Relaxed structures from a DFT study of As on Mo's site in MoS2 (P63/mmc)

They can include metastable forms and reference structures, such as a clean host or a free molecule. Learned potentials proposed many of the starting structures, and made any amorphous part.

A periodic cell (AsMo17S36, charge -2, net moment 1 μB), relaxed in DD-RSH-CAM with forces of up to 0.11 eV/Å left:
54
Lattice="9.5196 0 0 4.7598 8.2442 0 0 0 12.4361" pbc="T T T"
S 4.779 0.914 1.533
S 11.111 6.435 1.542
S 1.661 0.875 1.574
S 7.873 0.878 1.561
S 3.167 3.663 1.585
S 6.364 3.679 1.586
S 9.524 3.754 1.577
S 4.779 6.417 1.589
S 7.966 6.433 1.57
Mo 3.244 1.811 3.107
Mo 6.291 1.829 3.105
As 9.514 1.829 3.119
Mo 4.759 4.577 3.107
Mo 7.939 4.638 3.106
Mo 11.12 4.649 3.107
Mo 6.398 7.301 3.107
Mo 9.542 7.345 3.107
Mo 12.665 7.282 3.108
S 1.665 0.872 4.642
S 3.168 3.663 4.628
S 6.365 3.679 4.625
S 9.524 3.752 4.641
S 4.78 6.415 4.627
S 7.966 6.433 4.644
S 4.781 0.913 4.68
S 7.873 0.877 4.655
S 11.111 6.434 4.673
S 3.188 1.839 7.79
S 6.362 1.838 7.788
S 9.533 1.842 7.789
S 4.773 4.59 7.788
S 7.947 4.588 7.791
S 11.119 4.588 7.79
S 6.358 7.335 7.791
S 9.534 7.338 7.79
S 12.707 7.339 7.788
Mo 1.604 0.927 9.325
Mo 4.778 0.929 9.329
Mo 7.951 0.928 9.327
Mo 3.191 3.675 9.327
Mo 6.362 3.673 9.325
Mo 9.537 3.676 9.329
Mo 4.775 6.423 9.329
Mo 7.95 6.424 9.327
Mo 11.125 6.425 9.326
S 3.186 1.839 10.865
S 6.363 1.839 10.867
S 9.535 1.84 10.865
S 4.775 4.587 10.866
S 7.944 4.588 10.863
S 11.12 4.59 10.864
S 6.36 7.338 10.864
S 9.535 7.336 10.865
S 12.706 7.339 10.866

A periodic cell (AsMo17S36, charge -3), relaxed in DD-RSH-CAM:
54
Lattice="9.5196 0 0 4.7598 8.2442 0 0 0 12.4361" pbc="T T T"
S 4.781 0.918 1.535
S 7.851 0.867 1.516
S 11.116 6.438 1.547
S 1.668 0.878 1.553
S 3.171 3.666 1.585
S 6.366 3.678 1.585
S 9.53 3.755 1.559
S 4.781 6.42 1.589
S 7.961 6.432 1.579
Mo 3.245 1.817 3.107
Mo 6.294 1.834 3.104
As 9.481 1.802 3.131
Mo 4.764 4.58 3.107
Mo 7.941 4.627 3.105
Mo 11.124 4.645 3.106
Mo 6.389 7.308 3.108
Mo 9.542 7.346 3.107
Mo 12.673 7.284 3.109
S 3.172 3.665 4.628
S 6.367 3.678 4.624
S 4.78 6.418 4.628
S 7.961 6.43 4.635
S 1.672 0.877 4.664
S 4.785 0.916 4.677
S 7.852 0.867 4.702
S 9.529 3.753 4.659
S 11.116 6.433 4.668
S 3.188 1.839 7.792
S 6.362 1.838 7.787
S 9.531 1.843 7.785
S 4.775 4.593 7.785
S 7.949 4.588 7.793
S 11.12 4.587 7.79
S 6.356 7.335 7.791
S 9.535 7.341 7.792
S 12.71 7.344 7.786
Mo 1.598 0.929 9.324
Mo 4.78 0.933 9.333
Mo 7.952 0.927 9.326
Mo 3.192 3.675 9.326
Mo 6.364 3.669 9.321
Mo 9.538 3.67 9.33
Mo 4.773 6.428 9.332
Mo 7.951 6.426 9.326
Mo 11.131 6.426 9.322
S 3.184 1.84 10.865
S 6.368 1.839 10.867
S 9.534 1.837 10.869
S 4.779 4.588 10.868
S 7.943 4.587 10.861
S 11.121 4.59 10.861
S 6.36 7.339 10.861
S 9.537 7.336 10.862
S 12.707 7.339 10.866

A periodic cell (AsMo17S36, charge -1, net moment 2 μB), relaxed in DD-RSH-CAM:
54
Lattice="9.5196 0 0 4.7598 8.2442 0 0 0 12.4361" pbc="T T T"
S 1.668 0.839 1.546
S 4.759 0.913 1.543
S 11.099 6.415 1.546
S 7.862 0.871 1.562
S 3.185 3.673 1.577
S 6.371 3.665 1.591
S 9.495 3.774 1.551
S 4.771 6.434 1.594
S 7.974 6.438 1.56
Mo 3.222 1.838 3.108
Mo 6.283 1.812 3.107
As 9.7 1.933 3.115
Mo 4.772 4.586 3.108
Mo 11.132 4.618 3.108
Mo 7.944 4.653 3.107
Mo 6.416 7.299 3.108
Mo 9.536 7.34 3.108
Mo 12.639 7.284 3.107
S 3.186 3.673 4.639
S 6.372 3.665 4.623
S 4.771 6.434 4.622
S 1.672 0.837 4.671
S 4.76 0.912 4.672
S 7.862 0.871 4.653
S 9.495 3.773 4.668
S 7.974 6.436 4.656
S 11.1 6.415 4.67
S 3.184 1.838 7.792
S 6.358 1.836 7.789
S 9.529 1.839 7.791
S 4.771 4.588 7.791
S 7.944 4.586 7.792
S 11.116 4.586 7.791
S 6.355 7.334 7.792
S 9.53 7.336 7.793
S 12.704 7.337 7.789
Mo 1.6 0.926 9.326
Mo 4.775 0.927 9.328
Mo 7.947 0.925 9.327
Mo 3.188 3.674 9.326
Mo 6.36 3.672 9.326
Mo 9.533 3.674 9.327
Mo 4.772 6.422 9.328
Mo 7.946 6.422 9.327
Mo 11.122 6.423 9.326
S 3.182 1.838 10.862
S 6.359 1.837 10.864
S 9.53 1.838 10.862
S 4.772 4.586 10.863
S 7.942 4.585 10.861
S 11.117 4.587 10.861
S 6.356 7.336 10.862
S 9.531 7.334 10.861
S 12.702 7.337 10.864

A periodic cell (AsMo17S36, charge -1), relaxed in DD-RSH-CAM with forces of up to 0.12 eV/Å left:
54
Lattice="9.5196 0 0 4.7598 8.2442 0 0 0 12.4361" pbc="T T T"
S 4.764 0.916 1.54
S 11.105 6.419 1.547
S 1.649 0.843 1.589
S 7.902 0.896 1.623
S 3.172 3.666 1.581
S 6.363 3.672 1.594
S 9.491 3.758 1.59
S 4.771 6.419 1.594
S 7.973 6.437 1.56
Mo 3.229 1.82 3.108
Mo 6.293 1.81 3.107
As 9.719 1.951 3.112
Mo 4.762 4.578 3.108
Mo 11.12 4.632 3.108
Mo 7.932 4.656 3.109
Mo 6.409 7.286 3.107
Mo 9.531 7.338 3.108
Mo 12.65 7.293 3.108
S 1.652 0.842 4.627
S 7.903 0.895 4.591
S 3.173 3.666 4.635
S 6.363 3.67 4.621
S 9.491 3.757 4.629
S 4.772 6.419 4.622
S 4.764 0.915 4.675
S 7.973 6.437 4.657
S 11.106 6.42 4.669
S 3.183 1.838 7.791
S 6.358 1.836 7.79
S 9.529 1.838 7.791
S 4.77 4.586 7.792
S 7.944 4.585 7.792
S 11.116 4.585 7.792
S 6.356 7.334 7.793
S 9.531 7.336 7.792
S 12.702 7.336 7.79
Mo 1.6 0.926 9.326
Mo 4.774 0.927 9.327
Mo 7.946 0.925 9.327
Mo 3.186 3.673 9.327
Mo 6.36 3.672 9.327
Mo 9.533 3.673 9.327
Mo 4.772 6.422 9.327
Mo 7.947 6.422 9.327
Mo 11.121 6.422 9.326
S 3.182 1.838 10.862
S 6.358 1.837 10.864
S 9.529 1.838 10.862
S 4.77 4.586 10.861
S 7.942 4.586 10.86
S 11.116 4.586 10.861
S 6.356 7.335 10.861
S 9.531 7.335 10.861
S 12.702 7.336 10.864
